Simulation summary

RbNaBe2P2 (P4mm) | GGA-PBEsol | volume: 19.4 A^3/atom
MoTiSiGe3 (C2), -1.5% biaxial strain parallel to (010) | BEEF-vdW | volume: 15.1 A^3/atom
CdZn3S3Te (P3m1) | Stillinger-Weber (force field) | volume: 23.3 A^3/atom
8H-SiC, +1.5% uniaxial strain parallel to [1-100] | LDA | volume: 10.3 A^3/atom [expt.: unstrained SiC (8-layer polytype, P63mc): volume = 10.34 Å³/atom (diffraction)]
CaCuAgIn (F-43m) | r2SCAN+SOC | volume: 19.9 A^3/atom
TlCuAgInCl6 (R3) | r²SCAN | volume: 28.3 A^3/atom
Cd3HgS2Te2 (R3m) | BEEF-vdW | volume: 32.0 A^3/atom
Cl3F (Cmc2_1), external pressure of 4 GPa | r2SCAN+D3(BJ) | volume: 19.2 A^3/atom
AlBiSe3 (C2/m) | MACE-MPA-0+D3(BJ) (machine-learned potential) | volume: 27.5 A^3/atom
SrZnO2 (R-3m), +1% biaxial strain parallel to (10-10) | SevenNet-0 (machine-learned potential) | volume: 19.9 A^3/atom [expt.: unstrained SrZnO2 (Pnma): volume = 13.90 Å³/atom (diffraction)]
YPdLi4 (F-43m) | PET-MAD-S 1.6 (machine-learned potential) | volume: 17.0 A^3/atom
GeTe (Cmcm) | r2SCAN+rVV10 | volume: 30.8 A^3/atom [expt.: GeTe (Fm-3m): volume = 27.16 Å³/atom (diffraction)]
GaSc2AlN4 (Pmmm) | r²SCAN | volume: 10.3 A^3/atom
BaPdAsO6 (P312) | r²SCAN | volume: 14.4 A^3/atom
WSeTe (C2/m), -3% biaxial strain parallel to (100) | optB88-vdW | volume: 23.6 A^3/atom
Au2PtIn (I4/mmm) | SG4 | volume: 17.1 A^3/atom
MnPd2Pb (Fm-3m), -1.2% biaxial strain parallel to (001) | HSE06 | volume: 17.4 A^3/atom
TaAs2 (P6222) | PET-OMat-S (machine-learned potential) | volume: 17.0 A^3/atom
Mg4PtCuGe2 (P-6m2) | GGA-PBEsol | volume: 17.5 A^3/atom
Ba2Ga2O5 (C2/m) | r2SCAN+D3(BJ) | volume: 14.8 A^3/atom
PbSnTe2 (R3m), +1.2% uniaxial strain parallel to [1-100] | HISS | volume: 35.1 A^3/atom
LiAg2NbSe4 (P-42m) | GGA-PBEsol | volume: 28.4 A^3/atom
RbPSe3 (Immm) | MACE-MPA-0 (machine-learned potential) | volume: 33.7 A^3/atom [expt.: RbPSe3 (P3121): volume = 29.22 Å³/atom (100 K, diffraction)]
Mn2AlB2 MAB phase | HSE06 | volume: 8.8 A^3/atom [expt.: volume = 9.35 Å³/atom (diffraction)]